DFT (PBEsol) run on tetragonal SiZrO4 [P-4m2] finished: crystallographic density D_x = 5.065 g/cm³, average nearest-neighbor distance ⟨d_NN⟩ = 1.887 angstrom, unit cell dimension a = 3.324 angstrom, unit cell dimension c = 5.439 angstrom, average distance from the Si site to its 4 nearest neighbors = 1.822 angstrom [experimental value: SiZrO4 (zircon, I41/amd): density 4.7 g/cm³ (298 K)]
PET-MAD-S 1.6 (machine-learned potential) run on monoclinic Cd3ZnTe4 [Pm] (remark: without LO-TO splitting) finished: ω_max(Γ) = 171 1/cm
MACE-MPA-0 (machine-learned potential) run on rock-salt ZrN [Fm-3m], -0.75% uniaxial strain along [001] finished: min. optical phonon freq. at Γ (imag. as negative) = 411.9 1/cm
PET-OMat-S (machine-learned potential) run on orthorhombic PtIrGe2 [Pmc2_1], +0.8% biaxial strain in the (001) plane finished: E(ε) − E(0) = 1.340 meV/atom, ⟨σ_∥⟩ (tension positive) = 1.617 GPa
GW (G0W0@PBE) run on wurtzite AlN [P6_3mc] finished: theoretical bandgap = 5.50 eV [experimental value: band gap 6.2 eV (wurtzite, 300 K, direct)]
DFT (r2SCAN) run on rhombohedral ZnSnO3 [R32] finished: volume per atom = 11.4 Å^3/atom
DFT (PBEsol) run on CsRbAu2O4 [Amm2] finished: volume per atom = 23.0 Å^3/atom
DFT (r2SCAN) run on TiTaRuCo [P4mm] finished: ΔH_f = -0.48 eV per atom
DFT (PBE) run on LaMnAl4 [Pmma] finished: magnetization M = 0.28 Bohr magnetons per atom
DFT (PBEsol) run on tetragonal MgZnO2 [P4/mmm], +0.75% biaxial strain in the (001) plane (remark: without LO-TO splitting) finished: ω_max(Γ) = 507 1/cm
DFT (PBEsol) run on TaNbO5 [Pm], -1.6% biaxial strain in the (001) plane finished: theoretical bandgap = 2.14 eV
RPBE run on cubic BaLaFe2O6 [Fm-3m], no spin finished: density of states N(E) averaged over approximately E_F ± 0.2 eV = 1.655 states/eV per atom, total energy with respect to the ferromagnetically initialised solution = 1042 meV per Fe atom
PET-OMat-S (machine-learned potential) run on orthorhombic Ti3Zn [Pmm2] finished: ΔH_f = -0.04 eV per atom
DFT (PBE) run on hexagonal NbC [P6_3/mmc] finished: volume per atom = 13.2 Å^3/atom [experimental value: NbC (Fm-3m): volume 11.16 Å³/atom (diffraction)]
DFT (PBEsol) run on EuTe [Fm-3m], +2% uniaxial strain along [111], other dimensions held (remark: doubtful) finished: density of states N(E) averaged over approximately E_F ± 0.2 eV = 0.716 states/eV per atom, near-E_F spin polarization = 83.91 %
DFT (r2SCAN) run on orthorhombic Ca2RhO4 [Cmce] finished: magnetization M = 0.14 Bohr magnetons per atom